Computed values

With DFT (PBE), we obtain for Co3O4 (Fd-3m) a ΔH_f of -1.0 eV atom⁻¹. Experimentally, it has a formation enthalpy of -892 kJ/mol, or -1.32 eV/atom (298 K, thermochemical tables).
Calculations on K1 Pt3 Si1 (Cmcm) with r2SCAN meta-GGA yield a ΔH_f of -0.3 eV atom⁻¹.
With HSE06 hybrid DFT, we obtain for Li2ZnB2O5 (P21/c) a ΔH_f of -2.3 eV atom⁻¹.
Calculations on Li1 Ru1 Sn4 (I4/mcm) with r2SCAN meta-GGA yield a ΔH_f of -0.2 eV atom⁻¹.